Computed values

RbAg2Cl3, (010) film, around 8 Å in thickness, indices relative to the ordered structure's axes, outermost Ag exchanged for Cu | DFT-HSE06 | calculated band-gap energy: 2.35 eV
monoclinic K2HgCl4 (C2/m), (001) facet, 20.6 Å thin film | DFT-HSE06 | calculated band-gap energy: 3.98 eV
hexagonal SmCuSi (P6_3/mmc) | DFT-HSE06 | calculated band-gap energy: 0.00 eV
monoclinic niobium diarsenide (C2/m), (100) facet, 4.1 Å thin film | DFT-r2SCAN | calculated band-gap energy: 0.00 eV; vs expt.: bulk NbAs2 (C2/m): band gap = 0 eV (a metal, no gap)
monoclinic BaSrCrO4 (P2_1/m) | DFT-HSE06 | calculated band-gap energy: 3.36 eV
tetragonal Hf2CrIn (P4/mmm) | DFT-HSE06 | calculated band-gap energy: 0.00 eV
Co2CuAl3 (P4/mmm), (101) surface, 13.4 Å film | HSE12s | calculated band-gap energy: 0.00 eV
orthorhombic Nb3SiN (Cmcm), (110) facet, 9.4 Å thin film | DFT-HSE06 | calculated band-gap energy: 0.00 eV
triclinic CoPtSe4 (P1) | DFT-PBEsol | calculated band-gap energy: 0.00 eV
orthorhombic NiBiTe (Pmn2_1), (110) facet, 12.7 Å thin film | DFT-HSE06 | calculated band-gap energy: 0.00 eV
rhombohedral MgTi3O6 (R-3), (11-20) facet, 7.7 Å thin film | HISS | calculated band-gap energy: 1.31 eV
BaMoF6 (R-3m), (11-20) surface, 7.5 Å film | DFT-HSE06 | calculated band-gap energy: 2.40 eV